First-principles data

Crystal	Space group	System	Theory	Remark	Result	experiment
TiZnTe4	P2/m	-	r²SCAN+SOC	-	density of states within about 0.2 eV of the Fermi level 0.378 states/eV per atom	-
Rb2KCrF6	Fm-3m	(110) surface, 9.5 Å film	DFT-PBE	-	electron affinity 2.27 eV	-
Sn2PbSi5	Pm	-	SevenNet-l3i5 (machine-learned potential)	-	volume 27.1 Å³/atom	-
Bi2InSbTe3Se3	Cm	-	PBE+D3(BJ)	-	volume 29.8 Å³/atom	-
YTaC2	R-3m	-	DFT (LDA)	-	lattice constant a 3.249 Å; lattice constant c 16.53 Å; density 9.692 g/cm³; mean distance to the nearest neighbour 2.278 Å; shortest distance between two atoms 2.225 Å	-
GaAlAs2 (010)	Cm	4.0-Å-thick slab	MACE-MPA-0 (machine-learned potential)	-	surface energy 0.56 J/m2	-
Na3LiI4	P-43m	Mg replacing Li, 1/4 substitution	PBEsol+D3(BJ)	doubtful: the moment doesn't fit the electron count, so bands are partly filled on this k-mesh	net spin moment of the cell 0.750 μB; largest spin moment on one atom 0.332 μB	-
wurtzite CdS (10-10)	-	18.2-Å-thick slab	PBE0@PBE	-	ionization energy 7.00 eV	CdS (P63mc): ionisation energy = 7.26 eV (photoemission)
ZnGe2SiTe2	R3m	-	PBE+D3(BJ)	-	calculated band gap 0.00 eV	-
Mg4ZnCdO6	Pm	-	RPBE	-	formation energy -2.00 eV/atom	-
SnPtS4	P2/m	-	MACE-MPA-0+D3(BJ) (machine-learned potential)	-	formation energy -0.50 eV/atom	-
Ga4TeSeS2	P3m1	Bi substituting for Te, 1 in 4	PBE+D3(BJ)	-	substitution energy 1.00 eV	-